- Na2MoO4 in #63, with the lattice vectors of Na2CrO4: r²SCAN (remark: without LO-TO splitting) maximum zone-center phonon frequency (no LO-TO splitting) 951 1/cm [experimental value: unstrained Na2MoO4 (cubic spinel, Fd-3m): highest zone-centre phonon 888 cm⁻¹ (powder, 300 K, Raman spectroscopy)]
- ordered Mg0.5Cd0.5Ag in #225: vdW-DF-C09 (remark: without LO-TO splitting) maximum zone-center phonon frequency (no LO-TO splitting) 232 1/cm
- CdHgSSe in #156: PET-OMAD-S (machine-learned potential) (remark: without LO-TO splitting) maximum zone-center phonon frequency (no LO-TO splitting) 281 1/cm
- B1 RbCl: GGA-PBEsol (remark: without LO-TO splitting) maximum zone-center phonon frequency (no LO-TO splitting) 114 1/cm [experimental value: RbCl (Fm-3m): highest zone-centre phonon 118 cm⁻¹ (film, far-infrared transmission)]
- WTiSi4 in #67: PET-OMAD-S (machine-learned potential) (remark: without LO-TO splitting) maximum zone-center phonon frequency (no LO-TO splitting) 385 1/cm
- B3 ZnO: GGA-PBE (remark: without LO-TO splitting) maximum zone-center phonon frequency (no LO-TO splitting) 359 1/cm [experimental value: ZnO (P63mc): highest zone-centre phonon 552 cm⁻¹ (the silent B1 mode, at 10 K, by inelastic neutron scattering, on a single crystal)]
- Mo in #194: MACE-MPA-0 (machine-learned potential) (remark: without LO-TO splitting) maximum zone-center phonon frequency (no LO-TO splitting) 218 1/cm
- B2AsSb in #115: GGA-PBEsol (remark: without LO-TO splitting) maximum zone-center phonon frequency (no LO-TO splitting) 675 1/cm
- LiCdPO4 in #82: MACE-MPA-0 (machine-learned potential) (remark: without LO-TO splitting) maximum zone-center phonon frequency (no LO-TO splitting) 953 1/cm
- MoSeTe in P-6m2: LDA (remark: without LO-TO splitting) maximum zone-center phonon frequency (no LO-TO splitting) 336 1/cm
- CaYScO4 in #107: MACE-MPA-0 (machine-learned potential) (remark: without LO-TO splitting) maximum zone-center phonon frequency (no LO-TO splitting) 681 1/cm
- NbP in #109, biaxially strained by -1% in the (110) plane: GGA-PBEsol (remark: without LO-TO splitting) maximum zone-center phonon frequency (no LO-TO splitting) 398 1/cm [experimental value: unstrained NbP (I41md): highest zone-centre phonon 391 cm⁻¹ (single crystal, Raman at room temperature)]
- Sc2TiN2O2 in #187: MACE-MPA-0 (machine-learned potential) (remark: without LO-TO splitting) maximum zone-center phonon frequency (no LO-TO splitting) 754 1/cm
- calcite-type VBO3 in #167: MACE-MPA-0 (machine-learned potential) (remark: without LO-TO splitting) maximum zone-center phonon frequency (no LO-TO splitting) 1042 1/cm
- SrNbPS6 in #149: SevenNet-0 (machine-learned potential) (remark: without LO-TO splitting) maximum zone-center phonon frequency (no LO-TO splitting) 356 1/cm
- WSi2 in P6422, on the lattice of CrSi2: r²SCAN (remark: without LO-TO splitting) maximum zone-center phonon frequency (no LO-TO splitting) 518 1/cm [experimental value: WSi2 (I4/mmm): highest zone-centre phonon 450 cm⁻¹ (film, Raman scattering)]
- GaS in P63mc, +3.38% shear strain between [1-100] and [11-20]: PBE+D3(BJ) (remark: without LO-TO splitting) maximum zone-center phonon frequency (no LO-TO splitting) 358 1/cm [experimental value: unstrained GaS (layered hexagonal, P63/mmc): highest zone-centre phonon 359 cm⁻¹ (Raman spectroscopy)]
- 3C-SiC in F-43m, -3% biaxial strain in the (001) plane, other dimensions held: MACE-MPA-0+D3(BJ) (machine-learned potential) (remark: without LO-TO splitting) maximum zone-center phonon frequency (no LO-TO splitting) 821 1/cm [experimental value: unstrained SiC (3C (zinc blende), F-43m): highest zone-centre phonon 797.5 cm⁻¹ (292 K, FTIR reflectance)]
- CdHgTe2 in P3m1, +2% biaxial strain in the (0001) plane, other dimensions held: PET-OMat-S+D3(BJ) (machine-learned potential) (remark: without LO-TO splitting) maximum zone-center phonon frequency (no LO-TO splitting) 135 1/cm
- Zn6SSe3Te2 in #156: optB88-vdW (remark: without LO-TO splitting) maximum zone-center phonon frequency (no LO-TO splitting) 327 1/cm
- CdI2-type MgI2: LDA (remark: without LO-TO splitting) maximum zone-center phonon frequency (no LO-TO splitting) 270 1/cm
- CuPt-ordered In0.5Ga0.5Sb, biaxially strained by +2.4% in the (0001) plane: PET-OMat-S (machine-learned potential) (remark: without LO-TO splitting) maximum zone-center phonon frequency (no LO-TO splitting) 187 1/cm
- TiSTe, 2D slab, +2% equibiaxial in-plane strain: SevenNet-l3i5 (machine-learned potential) (remark: without LO-TO splitting) maximum zone-center phonon frequency (no LO-TO splitting) 301 1/cm
- TiMoN2 in #166: MACE-MPA-0 (machine-learned potential) (remark: without LO-TO splitting) maximum zone-center phonon frequency (no LO-TO splitting) 454 1/cm
- B2 NiMn in #221: GGA-PBE (remark: without LO-TO splitting) maximum zone-center phonon frequency (no LO-TO splitting) 241 1/cm
- hcp Cd, uniaxial strain ∥ [11-20]: +2.25%, transverse dimensions constant: GGA-PBEsol (remark: without LO-TO splitting) maximum zone-center phonon frequency (no LO-TO splitting) 115 1/cm
- ordered InTe0.5Se0.5 in #160: PBE+D3 (remark: without LO-TO splitting) maximum zone-center phonon frequency (no LO-TO splitting) 208 1/cm
- KBiHf2O6 in #121: MACE-MPA-0 (machine-learned potential) (remark: without LO-TO splitting) maximum zone-center phonon frequency (no LO-TO splitting) 748 1/cm
- C in R-3m, +0.5% uniaxial strain along [11-20]: LDA (remark: without LO-TO splitting) maximum zone-center phonon frequency (no LO-TO splitting) 1632 1/cm [experimental value: unstrained C (diamond, Fd-3m): highest zone-centre phonon 1332 cm⁻¹ (single crystal, Raman)]
- PtO2, 2D slab, -1.6% equibiaxial in-plane strain: MACE-MPA-0+D3(BJ) (machine-learned potential) (remark: without LO-TO splitting) maximum zone-center phonon frequency (no LO-TO splitting) 571 1/cm
- GaAl2AsSb2 in P3m1, -2.25% biaxial strain in the (0001) plane: GGA-PBEsol (remark: without LO-TO splitting) maximum zone-center phonon frequency (no LO-TO splitting) 360 1/cm
- BAl5N6 in #155: GGA-PBE (remark: without LO-TO splitting) maximum zone-center phonon frequency (no LO-TO splitting) 978 1/cm